First-principles data

r²SCAN+rVV10 predicts that Mo₃VSe₈ (No. 44) has a volume per atom of 20.5 A^3/atom.
r²SCAN predicts that ordered In₀.₂₅Al₀.₇₅As (No. 38) (biaxial ε∥ = -1.5%, (010) plane) has a volume per atom of 23.7 A^3/atom.
rVV10 predicts that ordered Mo₀.₅W₀.₅Te₂ (No. 187) has a volume per atom of 26.8 A^3/atom.
PET-OMat-S+D3(BJ) (machine-learned potential) gives ordered In₀.₅Ga₀.₅Se₀.₇₅Te₀.₂₅ (No. 156) (biaxial ε∥ = -4.5%, (0001) plane) a volume per atom of 26.4 A^3/atom.
GGA-PBE gives Pt₄MoNbSi₆ (No. 6) (uniaxial [010] strain of -0.5%) a volume per atom of 15.2 A^3/atom.
rigid-ion Morse (force field) gives Zn2SnO4 (Pbam) (+0.5% biaxial strain in the (001) plane) a volume per atom of 11.4 A^3/atom.
SevenNet-l3i5 (machine-learned potential) gives ZnHgMgSe₃ (No. 156) a volume per atom of 21.7 A^3/atom.
AM05 predicts that tetragonal TiPbO₃ (No. 99) (at p = 4 GPa) has a volume per atom of 12.0 A^3/atom. In experiments on TiPbO3 (P4mm) at ambient pressure, the volume is 12.62 Å³/atom (298 K, diffraction).
PET-MAD-S 1.6 (machine-learned potential) predicts that ZnBi5 (P-62m) (at 6 GPa) (remark: doubtful: it relaxed to a cell whose proportions differ from the given one's by over 8%) has a volume per atom of 27.1 A^3/atom.
PET-OMAD-S (machine-learned potential) predicts that Zn₅MgO₆ (No. 115) (uniaxial [100] strain of +1.5%) has a volume per atom of 11.9 A^3/atom.
PET-OMAD-S (machine-learned potential) gives luzonite-type In₀.₇₅Ga₀.₂₅As (No. 215) a volume per atom of 26.8 A^3/atom.
GFN1-xTB (tight binding) gives Al₂Ga₄P₃As₃ (No. 156) (uniaxial [11-20] strain of +0.5%) a volume per atom of 22.7 A^3/atom.
DFT-LDA gives MnNi (No. 166) (biaxial ε∥ = -1.5%, (0001) plane) a volume per atom of 9.8 A^3/atom. In experiments on unstrained MnNi (P4/mmm), the volume is 11.89 Å³/atom (diffraction).
GGA-PBE predicts that VWSi4 (C2/m) has a volume per atom of 13.3 A^3/atom.
MACE-MPA-0 (machine-learned potential) gives ordered In₀.₅Al₀.₅N (No. 31) (at p = 4.5 GPa) a volume per atom of 12.6 A^3/atom.
MACE-MPA-0 (machine-learned potential) predicts that Pt₃IrSi₄ (No. 6) (biaxial ε∥ = -2.25%, (001) plane) has a volume per atom of 14.7 A^3/atom.
GGA-PBEsol gives Al₅Nb₃ (No. 47) a volume per atom of 16.0 A^3/atom.
PET-MAD-S 1.6 (machine-learned potential) gives AgP₂ (No. 14) (biaxial ε∥ = -2%, (001) plane) a volume per atom of 18.7 A^3/atom. In the lab, unstrained AgP2 (P21/c) shows a volume of 18.76 Å³/atom (diffraction).
GGA-PBE gives HfWO5 (Pmn21) a volume per atom of 14.5 A^3/atom.
PET-OMAD-S+D3(BJ) (machine-learned potential) predicts that As₃InS₃Se₃ (No. 160) has a volume per atom of 20.5 A^3/atom.
PET-OMAD-S (machine-learned potential) predicts that hcp Hf has a volume per atom of 21.7 A^3/atom. As measured, it has a volume of 22.38 Å³/atom (diffraction).
r²SCAN+D3(BJ) gives TiCs₄GeCl₁₂ (No. 166) a volume per atom of 29.5 A^3/atom.
r²SCAN predicts that ordered PdGe₀.₄Si₀.₆ (No. 12) has a volume per atom of 15.8 A^3/atom.
GGA-PBE predicts that Al3InP4 (Amm2) (+2.25% uniaxial strain along [100]) has a volume per atom of 22.4 A^3/atom.